Task: estimate the PBEsol result for a two-dimensional (2D) nanosheet of WSe2.
Answer: ionization energy 5.09 eV

Task: estimate the PBE+U result for Cr3Sr2BaO9 (P1).
Answer: lattice constant a 5.642 Å, lattice constant b 5.643 Å and lattice constant c 7.678 Å

Task: estimate the r²SCAN+rVV10 result for TiZrGe2 (Pmma) (remark: doubtful: it includes the strain energy of another functional's geometry).
Answer: formation energy -0.56 eV per atom

Task: estimate the LDA result for InS (P63/mmc).
Answer: volume 25.2 Å³ per atom
Measurements on InS (Pnnm) find a volume of 23.29 Å³/atom (diffraction).

Q: What does HSE06@PBE give for Mg2AsI (R3m) (-1.5% uniaxial strain along [11-20])?
A: The theoretical band gap is 1.45 eV.

Q: What does r²SCAN+D3(BJ) give for InGa7Se8 (P3m1)?
A: The theoretical smallest direct gap is 1.256 eV.

Task: estimate the PBE+D3(BJ) result for FeB3N4 (P-6m2) (under an applied pressure of 1.5 GPa).
Answer: change in volume -4.127 %

Q: What does r²SCAN+rVV10 give for Si4Ge3C (P-43m) (biaxially strained by +3% in the (001) plane, cell otherwise fixed)?
A: The density of states at the Fermi level is 0.041 states/eV per atom, the energy relative to the unstrained cell is 23.26 meV/atom and the mean in-plane stress, positive in tension is 6.504 GPa.

Q: What does PBE+U give for InNiLiF6 (P-31c)?
A: The theoretical gap between filled and empty bands at the mesh's k-points, which can be wider than the band gap (0 if under 0.1 eV) is 4.35 eV.

Q: What does r²SCAN give for TiZr2Ba3O9 (P4/mmm) (-0.5% uniaxial strain parallel to [110])?
A: The lattice constant a is 4.144 Å, the lattice constant c is 12.38 Å, the density is 6.139 g/cm³, the mean distance to the nearest neighbour is 2.207 Å, the shortest distance from Ba to its first shell of neighbours is 2.843 Å and the longest distance from Ba to its first shell of neighbours is 2.976 Å.

Q: What does PBEsol give for Al2Zn3Ge3N8 (Cmm2)?
A: The lattice constant a is 6.369 Å, the lattice constant b is 6.373 Å, the lattice constant c is 8.905 Å, the density is 5.330 g/cm³, the mean distance to the nearest neighbour is 1.857 Å and the shortest distance from N to its first shell of neighbours is 1.790 Å.

Task: estimate the PBEsol result for TaLaBa2O6 (Pmm2) (under an applied pressure of 2 GPa).
Answer: lattice constant a 4.051 Å, lattice constant b 7.924 Å, lattice constant c 5.342 Å, density 6.686 g/cm³, mean distance to the nearest neighbour 2.126 Å and shortest distance from La to its first shell of neighbours 2.212 Å

Task: estimate the PET-OMat-S+D3(BJ) (machine-learned potential) result for AlSc2N3 (R3).
Answer: formation energy -1.71 eV per atom

Task: estimate the r²SCAN result for B2 GaIr (in the unit cell of IrAl) (remark: doubtful: differences from other cells or methods may come from unequal k-meshes, smearings or other settings).
Answer: longitudinal speed of sound in a polycrystal 4.888 km/s, transverse speed of sound in a polycrystal 2.111 km/s and elastic Debye temperature 298.8 K

Q: What does PET-OMat-S (machine-learned potential) give for PbSi4C5 (R3m) (+1% uniaxial strain parallel to [0001])?
A: The volume is 12.0 Å³ per atom.

Q: What does PBE give for Al2NiCo (P4/mmm)?
A: The density of states within about 0.2 eV of the Fermi level is 0.560 states/eV per atom, the mean Fermi velocity is 4.232 10⁵ m/s, the spin polarisation near the Fermi level is -4.01 % and the largest spin moment on one atom is 0.559 μB.

Q: What does r²SCAN give for B6P5As (Cm) (remark: doubtful)?
A: The electron effective mass is 0.31 electron masses.

Q: What does HSE06+D3(BJ) give for a sheet of Al2NCl (+0.75% biaxial strain in its plane)?
A: The theoretical band gap is 3.44 eV.

Task: estimate the SevenNet-l3i5 (machine-learned potential) result for cubic perovskite SnPbO3 (under an applied pressure of 6 GPa) (remark: without LO-TO splitting).
Answer: highest zone-center phonon 683 cm⁻¹

Q: What does PBE give for gamma-TeO2?
A: The theoretical band gap is 2.89 eV.
Experimentally, TeO2 (amorphous) has an optical gap of 3.79 eV (bulk glass).

Task: estimate the r²SCAN result for nantokite (CuCl) (+4.5% uniaxial strain parallel to [110]).
Answer: energy relative to the unstrained cell 3.004 meV/atom and uniaxial stress, positive in tension 1.298 GPa

Task: estimate the PBEsol result for tetragonal TiBaO3 (P4mm) (+3.6% [110]/[001] shear strain) (remark: doubtful: the cells may differ in a second way, such as a distortion that only some of them made, so their differences needn't come from the stated change).
Answer: mean distance to the nearest neighbour 2.050 Å, shortest distance from Ti to its first shell of neighbours 1.846 Å and longest distance from Ti to its first shell of neighbours 2.229 Å

Q: What does PBE+D3 give for Zn3Cd4BeO8 (Pm) (remark: doubtful: it includes the strain energy of another functional's geometry)?
A: The formation energy is -1.28 eV per atom.

Task: estimate the PBE result for MoHfN2 (P-3m1) (-4.5% (0001) biaxial strain).
Answer: strain normal to the (0001) plane 2.210 %